Calculations on Bi₂SO₆ in Cmce with DFT-PBEsol yield a threshold energy for strong absorption (10 per micrometer) of 2.151 eV, a reflectivity R(λ = 589 nm) of 25.20 %, a refractive index n (λ = 589 nm) of 2.941, an extinction coefficient at 589 nm of 0.444, a refractive index n (λ = 193 nm) of 2.659 and an extinction coefficient at 193 nm of 1.627.
With PET-OMat-S (machine-learned potential), we obtain for Pd2PtAuZn in Cmcm a minimum optical phonon frequency ω_min at the Γ point (imaginary modes negative) of 70.54 1/cm.
Calculations on 1T-HfSe2 in P-3m1 (+1.5% uniaxial strain along [1-100]) with HLE17 yield a hole effective mass mh* harmonically averaged over directions of 0.317 m0.
Calculations on half-Heusler NiMnSb in F-43m with DFT (LDA) yield a N(E) within ~0.2 eV of EF of 0.298 states/eV per atom, a Fermi-surface average of vF of 6.966 10⁵ m/s, a spin polarization near EF of 56.95 % and a max. atomic spin moment ms of 3.408 μB. Experiment gives it an ordered moment of 3.85 μB (for Mn, XMCD sum rules).
Calculations on CdI2-type ytterbium diiodide with DFT (LDA) (remark: doubtful) yield a hole effective mass mh* harmonically averaged over directions of 5.229 m0.
Calculations on C₂₉H₂₃OP in Cc (at 0.5 GPa) with rVV10 yield a distance from P to its farthest first-shell neighbor of 1.513 Å and a dilatation ΔV/V of -3.593 %.
Calculations on Ni₂Nb₂Si₃Ge in P4mm with DFT-PBEsol (remark: without LO-TO splitting) yield a highest Γ-point phonon frequency of 367 1/cm.
With DFT-r2SCAN, we obtain for In₂TaNbO₈ in P2 a mean atomic volume of 12.1 A^3/atom.
Calculations on gamma′-trinickel aluminide in Pm-3m with DFT-PBEsol yield a net magnetic moment μ of 0.18 μ_B/atom. In experiments on Ni3Al (Pm-3m), the saturation moment per atom is 0.0563 μB (magnetization measurement).
Calculations on Ga₄C₂SSe in I-4 with optB88-vdW yield a mean atomic volume of 16.8 A^3/atom.
Calculations on Nb₂TiZr₂N₅ in R3m (on the lattice of Cr2TiZr2N5) with DFT-r2SCAN yield a mean nearest-neighbour (NN) spacing of 2.160 Å and a mean distance between the niobium site and the 6 closest atoms of 2.177 Å.
Calculations on strontium cobalt tungstate in Fm-3m with PET-OMat-S (machine-learned potential) yield a mean atomic volume of 12.9 A^3/atom. Experiment gives Sr2CoWO6 (P21/c) a volume of 12.39 Å³/atom (diffraction).